Calculated properties

Task: estimate the r2SCAN result for ScBiO$_{4}$ in Cmmm (remark: without LO-TO splitting).
Answer: highest-frequency Γ mode without LO–TO splitting 690 cm-1

Q: What does r2SCAN+D3(BJ)-ATM give for BeTe in P4$_{2}$/mnm?
A: The atomic volume is 23 Å³ per atom.

Task: estimate the rev-vdW-DF2 result for Rh2CuGa in Fm-3m.
Answer: electronic density of states near the Fermi level (within about 0.2 eV) 1.039 states/eV per atom and mean magnitude of the group velocity on the Fermi surface 3.359 10⁵ m/s

Task: estimate the PBEsol result for ordered Zr$_{0.5}$Ti$_{0.5}$GeSi in C2.
Answer: softest optical mode frequency at q = 0 (negative if unstable) 116.2 cm-1, e-ph coupling constant 0.330 and mean free path of electrons at room temperature 10.33 nm

Task: estimate the EAM (force field) result for L21 Co$_{2}$FeAl (+1.5% uniaxial strain along [111], other dimensions held).
Answer: strain energy per atom 2.447 meV atom⁻¹ and uniaxial stress (tension positive) 4.158 GPa

Q: What does M06-SX give for SnHg$_{3}$Se$_{2}$Te$_{2}$ in Fmm2 (on the lattice of SnPb3Se2Te2)?
A: The calculated energy gap is 0.0 eV.

Task: estimate the r2SCAN+rVV10 result for AgAuS in P21/m (+2% biaxial strain in the (100) plane).
Answer: strain energy per atom 3.274 meV atom⁻¹ and ⟨σ$_{∥}$⟩ (tension positive) 1.149 GPa

Q: What does SCAN+rVV10 give for GaSi$_{3}$C$_{3}$N in Pm?
A: The calculated direct band gap is 3.593 eV.

Task: estimate the r2SCAN result for CaSiGeO$_{5}$ in C2/c (remark: doubtful).
Answer: harmonic average of the effective mass of holes over crystal directions 2.826 m₀

Q: What does HSEsol give for LaPtSn in P-6m2?
A: The electronic density of states near the Fermi level (within about 0.4 eV) is 0.374 states/eV per atom and the highest Γ-point phonon frequency of the simulation cell is 192.9 cm-1.

Task: estimate the r2SCAN result for TlPF$_{4}$ in C2.
Answer: mean clamped-ion dielectric constant 2.554 and static refractive index n(0) averaged over directions 1.598

Q: What does HSE06 give for TaIr$_{2}$Cu in I4/mmm?
A: The incompressibility is 286 GPa.

Task: estimate the mBEEF result for BaCaZnBiAs in Cmc2$_{1}$ (remark: doubtful: the gap is so narrow that the bands may be inverted).
Answer: harmonic average of the effective mass of holes over crystal directions 0.210 m₀

Task: estimate the r2SCAN result for AgCu$_{2}$Sn in I-4m2 (on the lattice of AgCu2Al).
Answer: mean nearest-neighbour distance 2.642 Å and average Sn-site bond length (12 nearest neighbors) 2.680 Å

Task: estimate the PBEsol result for ordered Sn$_{0.4}$Ge$_{0.6}$S$_{0.4}$Te$_{0.6}$ in Cm (+0.5% uniaxial strain along [100]).
Answer: softest optical mode frequency at q = 0 (negative if unstable) 37.03 cm-1

Task: estimate the PBEsol result for ordered Ga$_{0.5}$In$_{0.5}$Se in R3m.
Answer: electronic density of states near the Fermi level (within about 0.2 eV) 0.189 states/eV per atom and mean magnitude of the group velocity on the Fermi surface 4.476 10⁵ m/s

Q: What does MACE-MPA-0 (machine-learned potential) give for Ti$_{2}$Se in P6$_{3}$/mmc (remark: without LO-TO splitting)?
A: The highest-frequency Γ mode without LO–TO splitting is 263 cm-1.

Task: estimate the r2SCAN result for YPdGa$_{2}$Al$_{4}$ in P4/mmm.
Answer: atomic volume 18 Å³ per atom

Task: estimate the r2SCAN result for Pd$_{5}$Sn in R32.
Answer: room-temperature resistivity 9 uOhm cm

Q: What does r2SCAN give for Sn5PbSiO8 in Imm2?
A: The Pb–neighbour distance averaged over the 2 closest atoms is 2.237 Å.

Q: What does Tersoff (force field) give for ordered Ge$_{0.625}$Si$_{0.375}$ in Pm?
A: The atomic volume is 22 Å³ per atom.

Task: estimate the HSE06 result for MgScAuCu in F-43m.
Answer: calculated energy gap 0.0 eV

Task: estimate the MS1 result for CuPtF6 in R-3 (-2% uniaxial strain along [0001]).
Answer: magnetization M 0.1 μB/atom

Task: estimate the LDA (VWN) result for MgSc$_{2}$Rh in P4mm (at 6 GPa).
Answer: electronic density of states near the Fermi level (within about 0.2 eV) 1.385 states/eV per atom, mean magnitude of the group velocity on the Fermi surface 1.649 10⁵ m/s and maximum spin magnetic moment on a single atom 0.000 μB

Task: estimate the PBEsol result for ordered Mg$_{0.5}$Hg$_{0.5}$S$_{0.75}$Se$_{0.25}$ in R3m.
Answer: C$_{33}$ 82.91 GPa, C$_{44}$ 13.28 GPa, VRH Poisson's ratio 0.370, polycrystalline longitudinal elastic wave velocity v$_{l}$ 3.813 km s⁻¹, transverse elastic wave velocity in the polycrystal 1.732 km s⁻¹ and Debye temperature derived from elastic moduli 199.5 K

Task: estimate the LDA result for MgCdZn2S4 in I-42m (-0.75% uniaxial strain along [110]).
Answer: calculated energy gap 1.8 eV

Q: What does r2SCAN+D3(BJ) give for 1T-HfSe$_{2}$ (-2.4% uniaxial strain along [11-20])?
A: The softest optical mode frequency at q = 0 (negative if unstable) is 104.8 cm-1.

Q: What does HSE06 give for hexagonal perovskite CsMgCl$_{3}$?
A: The calculated energy gap is 6.7 eV.
In experiments on it, the band gap is 8.5 eV.

Q: What does LAK give for ordered Ga$_{0.2}$Al$_{0.8}$As$_{0.8}$Sb$_{0.2}$ in I-4m2?
A: The enthalpy of formation is -0.5 eV per atom.

Q: What does HSE06 give for MgCu2SiSe4 in Pmn21 (+2.25% shear strain between [010] and [100])?
A: The calculated direct band gap is 2.108 eV.

Task: estimate the HSE06 result for CaScCu$_{2}$Pb$_{2}$ in P-3m1.
Answer: atomic volume 22 Å³ per atom

Q: What does PBEsol give for ordered Cs$_{0.25}$Na$_{0.25}$K$_{0.5}$I in P2/m?
A: The incompressibility is 12 GPa.